First-principles data

compound & space group & system & theory & remark & result & measured \\
\hline
Ca2Ag3Ga3 & Pm & -3% biaxial strain in the (010) plane & vdW-DF2 & - & density of electronic states g(E) within roughly 0.2 eV on either side of the Fermi level 0.476 states/eV per atom & - \\
Na$_{4}$LiH$_{5}$ & I4/mmm, No. 139 & - & DFT-r2SCAN & - & min. optical phonon freq. at Γ (imag. as negative) -224.3 1/cm & - \\
InGa3Te4 & P3m1 & - & PBE+D3(BJ) & - & theoretical density 5.583 g/cc; average nearest-neighbor distance ⟨d$_{NN}$⟩ 2.629 Å; a-axis length 4.139 Å; c 16.73 Å; average Te-site bond length (3 nearest neighbors) 2.729 Å & - \\
TaRuCo$_{2}$ & P4/mmm, No. 123 & - & DFT-PBE & - & compression modulus 256 GPa & - \\
Cd$_{5}$Ge$_{3}$O$_{8}$ & Cm, No. 8 & - & rVV10 & - & average Cd-site bond length (4 nearest neighbors) 2.280 Å & - \\
SbB$_{3}$N$_{4}$ & Imm2, No. 44 & - & PBE+D3 & - & density of electronic states g(E) within roughly 0.2 eV on either side of the Fermi level 0.208 states/eV per atom & - \\
4H-carborundum & - & under biaxial strain of -3.6% in the (0001) plane, other dimensions fixed & HSE06@PBE & - & theoretical minimum direct band gap 4.288 eV & unstrained SiC (cubic, F-43m): smallest direct gap 6.0 eV (300 K) \\
zinc germanium dinitride & R3m, No. 160 & - & PBE+D3(BJ) & - & G$_{VRH}$ 75.79 GPa; Young's modulus (Voigt–Reuss–Hill average) 194.7 GPa; elastic stiffness constant C$_{11}$ 267.6 GPa; elastic stiffness constant C$_{12}$ 107.2 GPa; elastic stiffness constant C$_{13}$ 75.03 GPa; elastic stiffness constant C$_{33}$ 304.3 GPa & - \\
hexagonal Laves phase Be$_{2}$Fe & - & - & DFT-PBEsol & - & V/N 8.3 Å^3/atom & volume 8.84 Å³/atom (diffraction) \\
copper monoxide & P4$_{2}$/mmc, No. 131 & under biaxial strain of +1.5% in the (001) plane, other dimensions fixed & PET-OMat-S (machine-learned potential) & - & E$_{strained}$ − E$_{unstrained}$ 4.242 meV/atom; mean in-plane normal stress in the tension-positive convention 3.941 GPa & - \\
Li$_{2}$TaNbO$_{6}$ & R3, No. 146 & under biaxial strain of +2.25% in the (11$\bar{2}$0) plane, other dimensions fixed & HSE06@PBE & - & theoretical minimum direct band gap 5.329 eV & - \\
Bi$_{2}$SeTe$_{2}$ & - & two-dimensional structure & DFT-PBEsol & doubtful & valence band maximum below the vacuum level 5.85 eV & - \\
InGaAl4N6 & P3m1 & - & PET-OMat-S (machine-learned potential) & - & compression modulus 171 GPa & - \\
In$_{5}$As$_{2}$Sb$_{3}$ & I$\bar{4}$m2, No. 119 & - & LAK & - & V/N 34.4 Å^3/atom & - \\
Zr$_{2}$W$_{3}$N$_{5}$ & R$\bar{3}$m, No. 166 & at p = 20 GPa & DFT-PBE & - & density of electronic states g(E) within roughly 0.2 eV on either side of the Fermi level 0.404 states/eV per atom & - \\
BaPbTi$_{2}$O$_{6}$ & P4/mmm, No. 123 & - & DFT (LDA) & - & theoretical electronic band gap 1.84 eV & - \\